ZnK₄Sb₂ (space group R3̄m) by vdW-DF2 (remark: without LO-TO splitting) => highest zone-center phonon frequency 244 cm-1
rubidium hexafluoroplatinate(IV) (Rb₂PtF₆) (space group Fm3̄m) by PBEsol => volume 17.5 Å³/atom
InBiS₃ (space group P2₁/m) by PBE0 => calculated smallest direct gap 2.963 eV; vs observed: InBiS3 (Pnma): band gap 1.3 eV (film, 500 nm, optical absorption)
LuY₂Mg₃ (space group P4/mmm) by rMS-RPBEl => density of states within about 0.2 eV of the Fermi level 1.138 states/eV per atom